Be2SbI (I-42d) / DFT (r2SCAN) / calculated band gap E_g 2.10 eV
AgCu2SbTe4 (I-42m), neutral Cu vacancy, Cu-rich / r2SCAN+rVV10 / formation energy E_f 0.25 eV
HfZrSiN₄ (Imma, No. 74), (101) surface / DFT (r2SCAN) / surface energy γ 1.43 J m⁻²
Ba₂BeSiO₂N₂ (Cmc2₁, No. 36), (010) surface / r2SCAN+rVV10 / semi-local DFT ionization potential (IP) 1.39 eV / EA (semi-local DFT) -1.68 eV
NaTa₉Bi₂ (P4/mmm, No. 123) / DFT (r2SCAN) / formation enthalpy -0.03 eV/atom
chalcopyrite CuBSe2 (I-42d) / DD-r2SCANH with spin-orbit coupling / calculated band gap E_g 2.37 eV
LuAl(BO3)2 (R-3), F on O's site / the study of a defect (r2SCAN, against HSE06's band edges) / energy of formation of the defect with the Fermi energy at the gap centre, in the growth limit that favours it 1.12 eV
ThPo₂ (Pnma, No. 62) / DFT (r2SCAN) / calculated density 9.15 g/cm^3 / E_compound − E_competing phases -59 meV per atom / cohesive energy (E_coh) 4.52 eV/atom
Zn₂GeS₄ (I4̄2m, No. 121), (101) surface / DFT (r2SCAN) / surface energy γ 0.38 J m⁻²
TmLuO₂(O₂) (P1̄, No. 2) / r2SCAN+rVV10 (remark: 4f moments left out) / magnetic moment 0.00 Bohr magnetons per atom
lanthanum (I4̄3m, No. 217) / r2SCAN+rVV10 / atomic volume 35.3 Å³ per atom; vs measured: La (Fm-3m): volume 37.30 Å³/atom (diffraction)
PbGeClF3 (P213) / r2SCAN+rVV10 / calculated band gap E_g 4.49 eV
SbPS₃ (P2₁/c, No. 14) / r2SCAN+rVV10 / bulk modulus 20 GPa
Ni(BF₄)F (P4/n, No. 85) / r2SCAN+U+rVV10 / bulk modulus 55 GPa
Li₁₅W₄O₂₀ (P1̄, No. 2) / r2SCAN+U / bulk modulus 81 GPa
wolframite-type magnesium molybdate / r2SCAN+rVV10 / atomic volume 10.8 Å³ per atom; vs measured: MgMoO4 (C2/m): volume 13.23 Å³/atom (293 K, diffraction)
Ta₁₄AuS₂ (R3̄, No. 148) / DFT (r2SCAN) / calculated density 15.80 g/cm^3 / E_compound − E_competing phases 3 meV per atom / cohesive energy (E_coh) 7.39 eV/atom / electronic DOS g(E_F) 0.68 per eV per atom
Ce₃(PO₄)₄ (P1, No. 1) / r2SCAN+U / bulk modulus 39 GPa
In₂Hf₇N₈ (P3̄m1, No. 164) / DFT (r2SCAN) / magnetic moment 0.00 Bohr magnetons per atom
MnVW₄Se₁₂ (P1, No. 1) / r2SCAN+rVV10 / calculated density 7.89 g/cm^3 / E_compound − E_competing phases 63 meV per atom / cohesive energy (E_coh) 4.74 eV/atom / electronic DOS g(E_F) 0.15 per eV per atom
CsKNaBP₂ (P4/nmm, No. 129) / DFT (r2SCAN) / bulk modulus 21 GPa
CsY3Te4 (R3m) / r2SCAN+rVV10 / atomic volume 33.7 Å³ per atom
c-zirconium(IV) nitride (I4̄3d, No. 220) / DFT (r2SCAN) / formation enthalpy -1.75 eV/atom
MgHg₂ZnSe₄ (I4̄2m, No. 121) / r2SCAN+rVV10 / calculated band gap E_g 0.72 eV